Calculated properties

K2PbHfO4 in P-3m1 by MACE-MPA-0 (machine-learned potential) → lowest zone-center optical phonon frequency (negative if imaginary) -78.87 cm⁻¹
CaBiI in Fmmm by PET-OMat-S (machine-learned potential) → formation energy from the elements -0.86 eV per atom
WC-type tantalum carbide by r2SCAN → average volume per atom 11.5 A^3/atom; vs measured: TaC (Fm-3m): volume = 11.04 Å³/atom (diffraction)
AsAl3B2N6 in P3m1 by PBE (remark: doubtful) → D(E) averaged from about 0.4 eV below to about 0.4 eV above EF 0.254 states/eV per atom
SnCdS2 in P4mm by LDA → average Fermi velocity 3.947 10⁵ m/s
GaAlN2 in P3m1, -1.6% biaxial strain in the (11-20) plane by PBE (remark: without LO-TO splitting) → highest-frequency Γ mode without LO–TO splitting 772 cm⁻¹
rubidium hexafluorotitanate in P-3m1 by GW (G0W0 from PBE) → calculated band gap 8.83 eV
HfNbTi2O8 in Pmmm by r2SCAN → unit cell dimension a 3.063 Å, lattice parameter b 6.620 Å, unit-cell edge length c 6.713 Å, ρ_calc 6.040 g/cc, mean nearest-neighbour (NN) spacing 2.002 Å
Zn6SeTe5 in P3m1, -2% [1-100] uniaxial strain by PBEsol → strain averaged over the two transverse directions 0.574 %
Zr3Fe3C in Fd-3m by PBE → average volume per atom 15.1 A^3/atom
MoReS2Se2 in P3m1 by PBE+D3(BJ) → calculated band gap 0.00 eV
Cr3GeP in P-42_1m by PBEsol → formation energy from the elements 0.07 eV per atom
hawleyite (cadmium sulfide) by PBEsol → birefringence (ne − no) 0.000; vs measured: CdS (P63mc): size of the birefringence = 0.023 (cadmium yellow pigment)
TmMn2B2C in I4/mmm by SevenNet-l3i5 (machine-learned potential) (remark: doubtful: it relaxed to a cell whose proportions differ from the given one's by over 8%) → C44 16.41 GPa, ν_VRH 0.380
MnBr2 in C2/m, +1.5% shear strain between [010] and [001] by LDA → largest single-site spin moment (m_max) 4.691 Bohr magnetons, strain energy 0.132 meV per atom, τ 0.116 GPa; vs measured: unstrained MnBr2 (trigonal, P-3m1): ordered moment = 5 μB (for Mn, 1.35 K)
sulfur in P3_121 by PBE → C33 115.2 GPa, C44 9.68 GPa, ν_VRH 0.274; vs measured: S (amorphous, glassy): Poisson's ratio = 0.379 (273 K)
HfZrGe2Se8 in C222 by r2SCAN → formation energy from the elements -0.64 eV per atom
tin nitride in I-43d by PBEsol (remark: without LO-TO splitting) → highest-frequency Γ mode without LO–TO splitting 698 cm⁻¹
PbCdS2 in P3m1 by WC (remark: doubtful) → directionally averaged hole effective mass (harmonic mean) 0.712 m0
Ag2I3 in R-3c by r2SCAN → calculated band gap 0.00 eV
GeSc2S2Te2 in R3m by rev-vdW-DF2 → ρ_calc 4.351 g/cc, mean nearest-neighbour (NN) spacing 2.622 Å, unit cell dimension a 3.715 Å, unit-cell edge length c 46.16 Å, average Sc-site bond length (6 nearest neighbors) 3.163 Å
Pb4SnTe5 in I4/mmm by revTPSS → me* 0.13 m0
BiInSe2Te, 2D form, in-plane εxx = εyy = -0.5% by PBE (remark: doubtful: the k-points may have missed a band edge, or a crossing of bands) → VBM depth below vacuum 5.43 eV
γ′-Fe4C in Pm-3m, +2.4% uniaxial strain along [110] by LDA → calculated band gap 0.00 eV